Simulation summary

Formula; Symmetry; System; experiment; Functional; Remark; Result
HfTiSb; P4/nmm; neutral Hf-on-Sb antisite, 24-atom cell; -; r²SCAN; -; mean density of states in a window of roughly ±0.4 eV centred on E_F 0.753 states/eV per atom
ScMnFeCoC; Pmmm; -; -; PBEsol; -; "density 6.830 g/cm3; average nearest-neighbour interatomic distance 2.060 Å; mean interatomic distance between cobalt and its 2 nearest neighbouring atoms 1.905 Å; mean interatomic distance between iron and its 2 nearest neighbouring atoms 1.902 Å"
cadmium tin telluride (CdSn₃Te₄); P4/mmm; (110) facet, 6.2 Å thick; CdSn3Te4 (rock salt, Fm-3m): optical gap = 0.8 eV (film, 298 K, direct, approximate, optical transmission); HSE06; doubtful; computed band gap 0.4 eV
TaRhNiZn; I-4m2; -; -; PET-OMat-S (machine-learned potential); -; lowest ω_opt(Γ) (< 0 if imaginary) 122.2 cm⁻¹
Ba5Zn6; P-6m2; -; -; HSE06; doubtful: it includes the strain energy of another functional's geometry; E_f -0.1 eV/atom
intermetallic Nb₆VPd; I4/mmm; Ta-on-vanadium substitution (Ta_V), 1 in every 4 substituted; -; HSE06; -; mean density of states in a window of roughly ±0.4 eV centred on E_F 0.749 states/eV per atom
intermetallic NbCo₂; P6₃/mmc; (10-10) facet, 12.2 Å thick; -; HSE06; doubtful: it includes the strain energy of another functional's geometry; surface energy γ 2.4 J/m²
strontium tin selenide (SrSn₂Se₃); Pmc2₁; (010) facet, 11.0 Å thick; -; PBEsol; -; surface energy γ 0.4 J/m²
Cd5Zn2Se7; R3m; Te substituting for Se (site 3 of 7), 1 in 21; -; PBEsol; -; substitution energy 0.3 eV
strontium calcium gallium silicide (SrCaGaSi); Amm2; neutral antisite Si on the Ga sublattice (SiGa), 28-site supercell, all Δμ = 0 relative to the elemental phases; -; N12; doubtful: it includes the strain energy of another functional's geometry; E_form 0.0 eV
magnesium silver indium fluoride (MgAg₂InF₇); Imma; -; -; r²SCAN; -; "computed widest gap in the density of states around E_F 1.874 eV; computed gap between the highest occupied and lowest unoccupied levels 1.874 eV"
NdRh2P2; P4/nmm; (100) surface, 4.1 Å film; -; PBEsol+SOC; -; maximum atom-resolved spin moment 3.064 Bohr magnetons
diyttrium carbide; Fd-3m; (001) facet, 10.2 Å thick; -; PBEsol; -; surface energy γ 1.0 J/m²
Y2RuNi3Ga4; P-4m2; Al substituting for Ga (site 2 of 3), 1 in 16; -; HSE06; -; mean density of states in a window of roughly ±0.4 eV centred on E_F 0.409 states/eV per atom
intermetallic Mg₂Y; I4₁/amd; -; Mg2Y (P63/mmc): volume = 25.47 Å³/atom (diffraction); SevenNet-0 (machine-learned potential); -; volume 26 Å³/atom
indium gallium aluminum phosphide (In₄Ga₂AlP₇); Cm; neutral antisite Al on the P sublattice (AlP) (site 3 of 7), 42-site supercell, all Δμ = 0 relative to the elemental phases; -; r²SCAN; -; E_form 3.1 eV
Ir3Rh; Pm-3m; (111) surface, 13.2 Å film; -; r2SCAN+SOC; doubtful: it includes the strain energy of another functional's geometry; surface energy γ 2.4 J/m²
Y4PtIn3; P4/mmm; (110) surface, 12.5 Å film; -; r2SCAN+SOC; doubtful: it includes the strain energy of another functional's geometry; surface energy γ 0.9 J/m²
magnesium nitride; R-3c; -; Mg3N2 (Ia-3): formation enthalpy = -110.24 kcal/mol (298.15 K); PBEsol; -; E_f -0.8 eV/atom
intermetallic Sr₃YZn₄; P4/mmm; -; -; PBEsol; -; E_f -0.2 eV/atom
sodium mercury selenide (NaHgSe); C2/m; (010) facet, 8.0 Å thick; -; r²SCAN; -; surface energy γ 0.3 J/m²
ordered Cd₀.₈₇₅Hg₀.₁₂₅S₀.₈₇₅Se₀.₁₂₅; R3m; neutral Cu interstitial (Cuᵢ), 48-site supercell, all Δμ = 0 relative to the elemental phases; -; PBEsol; doubtful; E_form 1.4 eV
beryllium nickel oxide (Be₆NiO₈); Fm-3m; -; -; HSE06; -; volume 7 Å³/atom
lanthanum aluminum sulfide (La₃AlS₆); R3; -; -; PBEsol; -; Debye temperature Θ_D from the average sound velocity 249.5 K